Calculated properties

formula, symmetry, system, expt., method, atomic volume [Å3/atom]
1T-platinum diselenide, -, -1% [112̄0] uniaxial strain, unstrained PtSe2 (P-3m1): volume = 20.18 Å³/atom (diffraction), LDA, 19.7
Al2 Ni3 Pd1 Ti2, P3m1, -, -, PBEsol, 13.6
In2 O6 Pb1 Sn1, R3̄, external pressure of 1.5 GPa, -, HSE06, 15.6
PdAgCu3, C2/c, -, -, EAM (force field), 13.7